crystal	symmetry	case	experiment	method	remark	result
monoclinic O8 V7	Cm	-	-	r2SCAN+U	-	incompressibility 163 GPa
CsCl-type TbMg	-	-	-	r2SCAN	4f moments left out	magnetic moment per atom 0.00 μB per atom
hexagonal C1 Hf2 N2 Zr1	P63/mmc	(10-10) slab	-	r2SCAN	-	*CO adsorption energy ΔE from r2SCAN -1.62 eV
CrTi2N3	I4/mmm	-	-	r2SCAN	-	calculated energy gap 0.00 eV
ErY15Ni15ThO56	R-3m	-	-	r2SCAN+U	-	ΔEf -2.31 eV per atom
tetragonal Cu1 Pd2	I4/mmm	-	-	r2SCAN	-	incompressibility 178 GPa
Hf4Pd7Zn4	P-43m	compare: mixture	-	RPBE against the same mixture relaxed again	-	RPBE energy relative to the mixture of competing phases 71 meV per atom
SrBe2N2	P4/mbm	-	-	r2SCAN	-	incompressibility 112 GPa
cubic Co1 Ga2 Li1	Fm-3m	-	-	r2SCAN+rVV10	-	shear modulus 58 GPa; Young's modulus 149 GPa
trigonal Lu2 Mo1 O6	P321	-	-	r2SCAN+U	-	calculated energy gap 2.59 eV
rhombohedral Mg2 Mn3 O8	R-3m	-	-	r2SCAN	-	density 4.04 g/cm^3; decomposition energy (negative if stable) 31 meV per atom; cohesive energy of the solid 5.08 eV per atom
Ca2Pt	Fm-3m	-	-	r2SCAN	-	ΔEf -0.80 eV per atom
monoclinic Hg2 K2 Na2 S2 Se6 Tl1 V1	P2	-	-	r2SCAN+rVV10	-	density 4.98 g/cm^3; decomposition energy (negative if stable) 58 meV per atom; cohesive energy of the solid 3.02 eV per atom
monoclinic Po1 S6 Se5 W6	C2/m	-	-	r2SCAN+D4	-	magnetic moment per atom 0.00 μB per atom
orthorhombic Ca1 I4 Sr1	P212121	(301) slab	-	r2SCAN+rVV10	perhaps lowered by a distortion	γ_surf 0.32 J m⁻²
FeSi	C2/m	dilute As solute	-	r2SCAN	-	dilute heat of solution of As 0.35 eV; solution energy of As at the solubility limit 0.46 eV; change in crystal volume on incorporating a single arsenic impurity 3.2 Å3; excess of the dissolution enthalpy at saturation over its element-referenced value 0.11 eV
wurtzite-derived Mg2SbN3	-	-	-	the study of doping limits (r2SCAN+rVV10, against HSE06's band edges)	-	EF − EV at the p-type doping limit 0.83 eV; depth of the n-type pinning level below the bottom of the conduction band -0.61 eV; lower of the two doping limits, each measured into the gap from its band edge -0.61 eV
tetragonal Ba3 Cu2 In1 O5 Sc1 Te2	I4mm	-	-	HSE06	-	magnetic moment per atom 0.00 μB per atom
cubic HfV2O7	Pa-3	-	HfV2O7 (Pa-3): Young's modulus = 73 GPa (film, nanoindentation)	r2SCAN	-	shear modulus 34 GPa; Young's modulus 89 GPa
monoclinic Fe1 P6 Pt1	C2/m	-	-	BEEF-vdW	-	ΔEf -0.44 eV per atom
hexagonal B3 Ir3 Ru2	P-6m2	(10-10) slab	-	r2SCAN	-	γ_surf 2.45 J m⁻²
trigonal Hf2 Li1 S6 Zr1	P-31m	-	-	r2SCAN	-	calculated energy gap 0.00 eV
monoclinic Ni1 Pt1	Pm	-	Ni1 Pt1 (P4/mmm): formation enthalpy = -19 kJ/mol (298 K, calorimetry)	r2SCAN	-	ΔEf -0.09 eV per atom
tetragonal Ge1 Mn1 Sr1	P4/nmm	(001) slab	-	r2SCAN	-	ΔE_ads of undissociated CH4 at the r²SCAN level -0.10 eV